Q: What does r²SCAN give for tetragonal PaBeGe [I4₁md]?
A: The largest atomic moment is 0.47 μB, the magnetisation is 0.14 T, the size of the spin polarisation at Fermi level is 40 % and the lead of parallel spins over the best other order is 9 meV per magnetic atom.

Q: What does r2SCAN+U give for orthorhombic K₃CoF₆ [Cmmm]?
A: The largest atomic moment is 3.17 μB, the magnetisation is 0.00 T and the lead of parallel spins over the best other order is -1 meV per magnetic atom.

Task: estimate the r2SCAN+U result for tetragonal Li₂CrF₆ [P4₂/mnm] (remark: the magnetic order is undecided).
Answer: largest atomic moment 1.64 μB, magnetisation 0.25 T and lead of parallel spins over the best other order 1 meV per magnetic atom

Q: What does r2SCAN+rVV10 give for trigonal CoS [P3̄m1]?
A: The largest atomic moment is 1.42 μB, the magnetisation is 0.00 T, the size of the spin polarisation at Fermi level is 0.0 % and the lead of parallel spins over the best other order is -46.7 meV per magnetic atom.

Task: estimate the r²SCAN result for cubic EuPd₂ [Fd3̄m].
Answer: largest atomic moment 6.87 μB, magnetisation 1.41 T, size of the spin polarisation at Fermi level 80 % and lead of parallel spins over the best other order 32 meV per magnetic atom
When EuPd2 (Fd-3m) is measured, the ordered moment is 7 μB (single crystal, for Eu, magnetization) and the net moment is 2.33 μB/atom (by magnetisation measurements, on a single crystal).

Q: What does r2SCAN+rVV10 give for triclinic Cu₃Mo₂Cl₉ [P1]?
A: The largest atomic moment is 1.67 μB and the magnetisation is 0.00 T.

Task: estimate the r²SCAN result for cubic Cr₂S [Fm3̄m].
Answer: largest atomic moment 3.50 μB, magnetisation 0.00 T, size of the spin polarisation at Fermi level 0.0 % and lead of parallel spins over the best other order -349 meV per magnetic atom

Task: estimate the r2SCAN+U result for monoclinic CrThI₄Br₂ [C2/c] (remark: the magnetic order is undecided).
Answer: largest atomic moment 3.76 μB, magnetisation 0.14 T and lead of parallel spins over the best other order 0.0 meV per magnetic atom

Task: estimate the r2SCAN+U+rVV10 result for trigonal MgTiSeCl₃ [P3m1] (remark: the magnetic order is undecided).
Answer: largest atomic moment 0.87 μB, magnetisation 0.09 T and lead of parallel spins over the best other order 0.0 meV per magnetic atom

Task: estimate the PBE result for trigonal Ta₃MnFe₂ [P3̄m1].
Answer: largest atomic moment 1.09 μB, magnetisation 0.24 T, size of the spin polarisation at Fermi level 68 % and lead of parallel spins over the best other order 13 meV per magnetic atom

Task: estimate the r2SCAN+U result for orthorhombic GdSc₂UO₆ [Pmc2₁].
Answer: largest atomic moment 6.85 μB, magnetisation 0.00 T and lead of parallel spins over the best other order -7 meV per magnetic atom

Q: What does r2SCAN+rVV10 give for hexagonal MoKrI₃ [P6₃/mmc]?
A: The largest atomic moment is 2.12 μB, the magnetisation is 0.00 T and the lead of parallel spins over the best other order is -183 meV per magnetic atom.

Q: What does r2SCAN+rVV10 give for tetragonal V₂OF₅ [P4cc]?
A: The largest atomic moment is 1.50 μB, the magnetisation is 0.11 T and the lead of parallel spins over the best other order is -4 meV per magnetic atom.

Q: What does r²SCAN give for VMn2Co3As3 [Amm2]?
A: The largest atomic moment is 3.75 μB, the magnetisation is 0.00 T, the size of the spin polarisation at Fermi level is 0.0 % and the lead of parallel spins over the best other order is -9 meV per magnetic atom.

Task: estimate the r2SCAN+U result for Mn3SiO8 [P2].
Answer: largest atomic moment 2.55 μB, magnetisation 0.00 T and lead of parallel spins over the best other order -18 meV per magnetic atom

Q: What does r²SCAN give for Pr3Ru3I [P-62m] (remark: 4f moments left out; the magnetic order is undecided)?
A: The largest atomic moment is 0.55 μB, the magnetisation is 0.08 T, the size of the spin polarisation at Fermi level is 13 % and the lead of parallel spins over the best other order is 5 meV per magnetic atom.